Calculations on orthorhombic KTiOF<sub>3</sub> (#40) with r2SCANh, of the electrons alone, at long wavelengths yield a birefringence of 0.200 and a refractive index of 1.564.
Calculations on MgWO4 (C2/m) with r2SCANh yield a theoretical least direct gap of 5.75 eV, a theoretical band gap with spin-orbit coupling of 5.69 eV, a density of 5.64 g/cm³ and an energy above competing phases of 46 meV/atom. Experiment gives MgWO4 (P2/c) an optical gap of 4.17 eV (at an unstated temperature, by ultraviolet–visible spectroscopy, on a sample made by solid-state reaction) and a density of 6.89 g/cm³. Experiment gives MgWO4 (wolframite, P2/c) a band gap of 4.06 eV (direct, optical absorption).
With r²SCAN, we obtain for Li18ZnNi3Mn4(CO3)8F18 (P-1) (remark: the magnetic order is undecided) a magnetic moment of 0.03 μB/atom.
With r2SCANh, we obtain for ZnTiMoO6 (R3) a static dielectric constant of 23.6.
Calculations on cubic TaPtAl (#216) (temperature: 300) with Boltzmann equation in r2SCAN yield a mean lattice thermal conductivity in r2SCAN at 300 K of 57.9 W/(m K), a lattice thermal conductivity in its worst direction at 300 K by the Boltzmann equation in r2SCAN of 57.91 W/(m K), a ratio of the best direction's lattice thermal conductivity to the worst's at 300 K by the Boltzmann equation in r2SCAN of 1.00, a mean width of the phonons, as a share of their frequency, at 300 K by the Boltzmann equation in r2SCAN of 0.18 % and a share of the lattice thermal conductivity that is tunnelling between modes at 300 K by the Boltzmann equation in r2SCAN of 0.16 %.
Calculations on monoclinic K<sub>2</sub>NaAsSeS<sub>3</sub> (#8) with r²SCAN yield a bulk modulus of 19 GPa.
Calculations on cubic ZrNb<sub>7</sub> (#229) with r²SCAN yield a formation energy of 0.06 eV/atom.
Calculations on ZrBr2 (R-3m) with r2SCAN+rVV10 yield a magnetic moment of 0.00 μB/atom.
With HSE06+D3, we obtain for monoclinic PbSbSeSF (#12) a theoretical least direct gap of 1.45 eV, a theoretical band gap with spin-orbit coupling of 1.24 eV, a density of 6.67 g/cm³ and an energy above competing phases of 32 meV/atom.
With r²SCAN, we obtain for orthorhombic Ge<sub>3</sub>O<sub>3</sub>N<sub>2</sub>(110) surface (#36) a surface energy of 1.05 J/m2.
Calculations on hexagonal Mo<sub>2</sub>SiAs(11-24) surface (#187) with PBEsol yield a work function of 4.51 eV.
Calculations on trigonal BaZrSb<sub>2</sub>O<sub>6</sub> (#164) with r2SCANh yield a theoretical least direct gap of 3.55 eV, a theoretical band gap with spin-orbit coupling of 3.50 eV, a density of 4.52 g/cm³ and an energy above competing phases of 191 meV/atom.
With r²SCAN, we obtain for the (20-1) surface plane of monoclinic Mg<sub>4</sub>Ni<sub>6</sub>Ge<sub>2</sub>O<sub>12</sub>(AsO<sub>4</sub>) (#8) a surface energy of 1.08 J/m2.
With r²SCAN, we obtain for orthorhombic Y<sub>5</sub>Ge<sub>6</sub> (#65) a magnetic moment of 0.00 μB/atom.
With r²SCAN, we obtain for ScCo2B2 (Imm2) a formation energy of -0.37 eV/atom.
With HSEsol, we obtain for tetragonal CuNiO<sub>2</sub> (#141) a magnetic moment of 0.00 μB/atom.
With a photodiode's simulation (drift-diffusion, with HSE06's gap and AMSET on r2SCAN's bands), we obtain for rhombohedral SnGe<sub>2</sub>N<sub>4</sub> (#166) (wavelength: 355, thickness: 2000, diameter: 50, bias: 3, gap: HSE06, bands: semilocal) a photodiode bandwidth of 13.36 GHz, a quantum efficiency at 355 nm of 98 %, a bandwidth-efficiency product of 13.08 GHz and a saturation current density of 1376.3 A/cm².
Calculations on hexagonal Ti<sub>5</sub>Sb<sub>3</sub> (#193) with r²SCAN yield a density of 6.61 g/cm³, an energy above competing phases of 18 meV/atom, a cohesive energy of 4.43 eV/atom and a states at Fermi level of 0.69 per eV per atom.
With r²SCAN, we obtain for tetragonal BaPd<sub>2</sub>Sb<sub>2</sub>(113) surface (#129) a surface energy of 0.68 J/m2.
Calculations on Be11CrO12 (P42/mmc) with r2SCAN+U yield a formation energy of -2.94 eV/atom.
With r2SCANh, we obtain for hexagonal ScNb<sub>3</sub>O<sub>6</sub> (#182) (remark: without LO-TO splitting) a highest zone-center phonon of 726 cm-1.
Calculations on LiMg2RuH7 (P63/mmc) with r2SCAN+rVV10 yield a density of 2.73 g/cm³, an energy above competing phases of 5 meV/atom and a cohesive energy of 2.99 eV/atom.
With r2SCAN+rVV10, we obtain for rhombohedral SnGe<sub>2</sub>I<sub>6</sub> (#148) a shear modulus of 9 GPa and a Young's modulus of 24 GPa.
Calculations on trigonal ScHfTiN<sub>3</sub> (#156) (spin-orbit: if heavy) with the bands' velocities (r2SCAN, with PBEsol's spin-orbit correction) yield a plasma energy in r2SCAN, with any correction for spin-orbit coupling of 5.06 eV.